{"compound": "B1 lead(II) telluride", "system": "+2% uniaxial strain along [001], other dimensions held", "experiment": "unstrained PbTe (rock-salt, Fm-3m): band gap = 0.3 eV", "method": "GW (G₀W₀@PBE)", "theoretical energy gap [eV]": 1.2}
{"compound": "H2MnFeO4", "space_group": "Pmc21", "system": "at 6 GPa", "method": "DFT (r2SCAN)", "longest center-to-vertex distance in the O coordination polyhedron [angstrom]": 1.979, "ΔV/V_0 [%]": -4.151}
{"compound": "PbTiN2", "space_group": "R-3m", "system": "at 8 GPa", "method": "DFT-LDA", "theoretical energy gap [eV]": 0.0}
{"compound": "β-silicon nitride", "system": "+1.2% uniaxial strain along [1-100]", "experiment": "Si3N4 (amorphous): electron mass = 0.5 m_e (film, approximate value)", "method": "GFN1-xTB (tight binding)", "electron effective mass m* [m_e]": 1.26}
{"compound": "Cs2PbO3", "space_group": "Cmc21", "method": "TPSS", "volume [Å³/atom]": 23}
{"compound": "MoW3Se6Te2", "system": "sheet, +1% uniaxial strain in its plane, at right angles to a shortest lattice vector", "method": "DFT (PBEsol)", "lattice parameter a [angstrom]": 6.699, "b lattice parameter [angstrom]": 11.51, "mean nearest-neighbor separation [angstrom]": 2.552, "vertical distance between the top and bottom atoms [angstrom]": 3.555, "minimum first-shell distance around W [angstrom]": 2.519, "longest center-to-vertex distance in the W coordination polyhedron [angstrom]": 2.718}
{"compound": "rocksalt lithium chloride", "space_group": "Fm-3m", "system": "+1.5% biaxial strain in the (110) plane", "method": "PBE+D4", "electron effective mass m* [m_e]": 0.46}
{"compound": "tin(IV) sulfide", "system": "nanosheet, on the lattice of WS2", "method": "DFT (PBEsol)", "mean nearest-neighbor separation [angstrom]": 2.516, "vertical distance between the top and bottom atoms [angstrom]": 3.481, "avg. NN distance at the Sn site (6 neighbors) [angstrom]": 2.516}
{"compound": "AuAlF4", "space_group": "Cmmm", "method": "PBE+D4", "remark": "doubtful", "harmonic mean of the directional hole effective masses [m_e]": 1.692}
{"compound": "carbon", "system": "nanosheet, -0.5% biaxial strain in its plane", "method": "DFT (PBEsol)", "workfunction [eV]": 4.3}
{"compound": "lithium hydroxide", "space_group": "P4/nmm", "system": "+2% biaxial strain in the (001) plane, other dimensions held", "method": "GW (G₀W₀@PBE)", "theoretical energy gap [eV]": 7.3}
{"compound": "Al4N3P", "space_group": "P3m1", "method": "PET-OMat-S (machine-learned potential)", "frequency of the lowest Γ-point optical mode (negative values denote imaginary frequencies) [cm^-1]": 120.9}
{"compound": "Sr2NbTiO6", "space_group": "P4/mmm", "method": "MACE-MPA-0 (machine-learned potential)", "compression modulus [GPa]": 173}
{"compound": "Cs2KLiCl4", "space_group": "P4mm", "method": "DFT (PBEsol)", "electron effective mass m* [m_e]": 0.52}
{"compound": "Mn2PtZn", "space_group": "P4/mmm", "method": "DFT (PBE)", "magnetization M [Bohr magnetons per atom]": 0.0}
{"compound": "Cs2MnS2", "space_group": "Ibam", "method": "DFT (r2SCAN)", "magnetization M [Bohr magnetons per atom]": 1.0}
{"compound": "GaAlAs2", "space_group": "Pmn21", "method": "RPBE", "theoretical energy gap [eV]": 1.2}
{"compound": "AuAl", "space_group": "P21/m", "method": "DFT (PBE)", "volume [Å³/atom]": 18}
{"compound": "GeYSb3Te7", "space_group": "P3m1", "method": "DFT (r2SCAN)", "remark": "doubtful: it includes the strain energy of another functional's geometry", "ΔE_f [eV atom⁻¹]": -0.4}
{"compound": "HfZrO4", "space_group": "Pc", "method": "DFT (PBEsol)", "harmonic mean of the directional hole effective masses [m_e]": 1.941}
{"compound": "InVN2Cl2", "space_group": "Cm", "method": "PBE+D3(BJ)", "ΔE_f [eV atom⁻¹]": -0.6}
{"compound": "TiSiC2", "space_group": "P3m1", "method": "DFT (PBEsol)", "second-order elastic constant C33 [GPa]": 331.5, "second-order elastic constant C44 [GPa]": 42.78, "harmonic mean of the directional hole effective masses [m_e]": 1.621}
{"compound": "Mo3WS8", "space_group": "Imm2", "system": "+1% biaxial strain in the (010) plane", "method": "r2SCAN+D3(BJ)", "longest center-to-vertex distance in the S coordination polyhedron [angstrom]": 2.417, "out-of-plane strain normal to (010) [%]": -0.359}
{"compound": "Mg2GeO4", "space_group": "P-3m1", "system": "-0.8% uniaxial strain along [11-20]", "method": "DFT (PBE)", "harmonic mean of the directional hole effective masses [m_e]": 4.793, "E(ε) − E(0) [meV per atom]": 0.341, "σ (uniaxial, tension positive) [GPa]": -1.018}
{"compound": "Ag3VO4", "space_group": "C2/c", "system": "+3% biaxial strain in the (001) plane, other dimensions held", "method": "DFT (PBE)", "electron effective mass m* [m_e]": 2.27}
{"compound": "Pd2B", "space_group": "I4/mcm", "experiment": "Pd2B (Pnnm): volume = 12.47 Å³/atom (diffraction)", "method": "DFT (PBE)", "volume [Å³/atom]": 12}
{"compound": "ZrPtSSe3", "system": "nanosheet", "method": "DFT (r2SCAN)", "remark": "doubtful", "CBM depth below vacuum [eV]": 4.9}
{"compound": "Ga2AlP2As", "space_group": "P3m1", "system": "-3.6% biaxial strain in the (0001) plane, other dimensions held", "method": "DFT (PBEsol)", "harmonic mean of the directional hole effective masses [m_e]": 0.232}
{"compound": "2H-silicon carbide", "space_group": "P63mc", "system": "-1.5% biaxial strain in the (0001) plane", "method": "DFT-LDA", "frequency of the lowest Γ-point optical mode (negative values denote imaginary frequencies) [cm^-1]": 259.4}
{"compound": "TaNbO5", "space_group": "Pmc21", "system": "-0.75% biaxial strain in the (001) plane", "method": "DFT (r2SCAN)", "lattice parameter a [angstrom]": 3.531, "b lattice parameter [angstrom]": 11.97, "unit cell dimension c [angstrom]": 5.615, "ρ_calc [g/cm³]": 4.949, "mean nearest-neighbor separation [angstrom]": 1.854, "minimum first-shell distance around Ta [angstrom]": 1.819}
{"compound": "CoNi3Si8", "space_group": "Pmmm", "system": "at 5 GPa", "method": "DFT (PBEsol)", "volume [Å³/atom]": 12}
{"compound": "CoZn2O3", "space_group": "Cmc21", "system": "no spin", "method": "DFT (PBE)", "lattice parameter a [angstrom]": 3.251, "b lattice parameter [angstrom]": 16.46, "unit cell dimension c [angstrom]": 5.185, "ρ_calc [g/cm³]": 5.689, "mean nearest-neighbor separation [angstrom]": 1.948}